Calculated properties

1. orthorhombic Mg1 S2 Se1 Zn2 (Imm2): DFT-PBEsol volume 21.3 Å³ per atom
2. In2Al2PAs3 (Cm): DFT-PBEsol volume 24.7 Å³ per atom
3. Cs3Bi2Br9 (P-3m1), +4.5% uniaxial strain along [1-100]: DFT-r2SCAN volume 40.6 Å³ per atom [experiment: unstrained Cs3Bi2Br9 (P-3m1): volume 38.79 Å³/atom (diffraction)]
4. tetragonal Al1 Co1 Nb1 Ru1 (P4mm): DFT-r2SCAN volume 13.8 Å³ per atom
5. Au3Ag2In2Sn3 (Pm), at 6 GPa: DFT-PBEsol volume 20.4 Å³ per atom
6. tetragonal Ge2 Ni1 Pd2 Ru1 (P-4m2): DFT-PBEsol volume 14.2 Å³ per atom
7. cubic B2 Fe5 Pd5 (F-43m): DFT-PBE volume 12.4 Å³ per atom
8. La6AlPb (P4/mmm): DFT-r2SCAN volume 32.0 Å³ per atom
9. rhombohedral Al1 In3 N4 (R3m), ε_biax = -2% in the (10-10) plane: SevenNet-0 (machine-learned potential) volume 14.4 Å³ per atom
10. orthorhombic Ge1 O6 Si2 (C222), ε_biax = +1% in the (001) plane: DFT (LDA) volume 14.5 Å³ per atom
11. In3Na5O4 (P2): SevenNet-l3i5 (machine-learned potential) volume 20.2 Å³ per atom
12. orthorhombic Ge1 Pb1 S1 Se1 (Pmm2): DFT-PBE volume 26.7 Å³ per atom
13. zinc-blende CdS, pressure: 2 GPa: DFT (LDA) volume 23.1 Å³ per atom [experiment: CdS (F-43m) at ambient pressure: volume 24.81 Å³/atom (diffraction)]
14. monoclinic Nb1 O5 V1 (Pm), ε_biax = +0.8% in the (001) plane: PET-OMat-S+D3(BJ) (machine-learned potential) volume 12.7 Å³ per atom
15. hexagonal Mo1 Se1 Te1 (P-6m2), ε_biax = -4.5% in the (0001) plane: rVV10 volume 22.3 Å³ per atom
16. orthorhombic Nb1 V1 (Cmmm), ε_biax = -2.4% in the (010) plane: DFT-PBE volume 15.6 Å³ per atom